Computed values

At the r2SCAN+rVV10+SOC level, a neutral H interstitial in La5GeSe4 in I4/m (30-atom cell) shows a D(E) averaged from about 0.4 eV below to about 0.4 eV above EF of 0.442 states/eV per atom.
According to SOGGA, Mn substituting for Ni (site 2 of 5) in Ni12Sn3Sb in P4/mmm (8.33% Mn) has a D(E) averaged from about 0.4 eV below to about 0.4 eV above EF of 0.765 states/eV per atom, a spin polarization ratio near the Fermi energy of -3.13 %, a net spin magnetic moment per cell of 2.633 μ_B and a maximum local spin moment of 2.862 μ_B.
According to r²SCAN, a neutral Mg antisite on the La site (Mg_La) in double perovskite MgLa2GeO6 (supercell size: 30 atoms) has a net spin magnetic moment per cell of 1 μ_B and a maximum local spin moment of 0.123 μ_B.
At the r²SCAN level, FeCo3Ni8 in P-31m shows a total magnetic moment per atom of 1.15 Bohr magnetons per atom.
At the PBEsol level, a neutral Ru monovacancy (V_Ru) (site 1 of 2) in Nb5Ru3 in P4/mmm (supercell size: 32 atoms) shows a D(E) averaged from about 0.4 eV below to about 0.4 eV above EF of 1.145 states/eV per atom.
According to r²SCAN, tetragonal perovskite SrSnO3 has a volume of 13.3 Å³ per atom. Measurements on SrSnO3 (Pnma) find a volume of 13.07 Å³/atom (diffraction).
According to SCAN+rVV10, a two-dimensional (2D) nanosheet of Hf2Ti2Se7Te in Pm (1-layer slab) has a WF of 5.30 eV.
According to r²SCAN, P substituting for N (site 1 of 3) in Hf3Cr2C2N3 in R3m (1 in 12) has a D(E) averaged from about 0.4 eV below to about 0.4 eV above EF of 0.331 states/eV per atom, a spin polarization ratio near the Fermi energy of 22.27 % and a maximum local spin moment of 2.477 μ_B.
At the rVV10 level, a neutral Ag monovacancy (V_Ag) (site 2 of 2) in AgI in P63mc (supercell of 32 atoms, under iodine-rich conditions) shows a defect formation energy of -0.25 eV.
At the r²SCAN level, Te-site Cr (Cr_Te) in β-TeO3 (on 1 of 8 sublattice sites) shows a lattice parameter along the a axis of 4.907 angstrom, a c lattice constant of 13.00 angstrom, an average bond length at the dopant site (6 nearest neighbors) of 1.836 angstrom and a ΔV_atom/V_atom of -1.660 %.
At the PBEsol level, AgRhGeS4 in Imma shows a computed largest spacing between adjacent energy levels near the Fermi level of 0.731 eV and a computed E_LUMO − E_HOMO of 0.731 eV.
According to PBEsol, a (101)-cut slab of WGe2 (ca. 12 Å thick, outermost germanium exchanged for arsenic) has a WF of 4.77 eV.